Simulation summary

compound  space group  system  experiment  theory  remark  volume per atom [Å3/atom]
V2MoFe  F-43m  -  -  r2SCAN  doubtful  14
Ni-Cu-Al compound NiCuAl₂  No. 156  -  -  OFR2  -  13
Mn-Pt compound Mn₃Pt  No. 221  biaxially strained by +3% in the (110) plane  -  AM05  -  12
Y-Al compound YAl₂  No. 191  biaxially strained by -2% in the (0001) plane  -  TPSS  -  20
Ti-Co-Al compound TiCo₃Al₂  No. 123  -  -  r2SCAN  -  12
Ti2CSi  P63/mmc  +0.5% biaxial strain in the (0001) plane  -  optB86b-vdW  -  13
sodium lead thallium bromide NaPbTlBr₆  No. 149  -  -  r2SCAN  -  34
Ca-La-Pt compound CaLaPt₄  No. 12  -  -  SG4  -  22
Pt-Cu-Al compound Pt₂Cu₃Al₃  No. 189  -  -  revTPSS  -  14
zirconium niobium nitride ZrNb₂N₃  No. 187  -  -  HSE06  -  11
ordered BeTe₀.₅S₀.₅  No. 10  -  -  r2SCAN+D3(BJ)  -  19
Sc₂Y₂Se₃S  No. 6  -  -  r2SCAN  -  22
NaCl-type GaTe  -  -  GaTe (C2/m): volume = 29.94 Å³/atom (diffraction)  PET-OMat-S (machine-learned potential)  -  26
ZnAt2  P-3m1  -  -  HSE06+D3  -  36
cesium palladium hydride Cs₂PdH₄  No. 136  -  -  MACE-MPA-0 (machine-learned potential)  -  25
bismuthinite (Bi2S3)  Pnma  +1.5% biaxial strain in the (100) plane  unstrained Bi2S3 (Pnma): volume = 25.35 Å³/atom (diffraction)  r2SCAN+D3(BJ)-ATM  -  26
infinite-layer CuSrO₂  -  -  -  AM05  -  13
indium antimonide InSb  -  -  volume = 33.98 Å³/atom (diffraction)  PET-OMAD-S+D3(BJ) (machine-learned potential)  -  33
NbZrSi₂As₂  No. 99  -  -  r2SCAN  -  17
Zr-Nb-Al compound ZrNbAl₄  No. 216  biaxially strained by -0.5% in the (001) plane  -  r2SCAN  -  17
Zn₆SeS₅  No. 189  -  -  r2SCAN  -  17
Ga₂Al₃NPAs₃  No. 8  -  -  r2SCAN+D3(BJ)-ATM  -  19
francium osmium fluoride FrOsF₆  No. 166  biaxially strained by +1% in the (101̄0) plane  -  HSE06  -  21
Ba-Cu-Ga compound BaCu₂Ga  No. 166  -  -  HSE06  -  23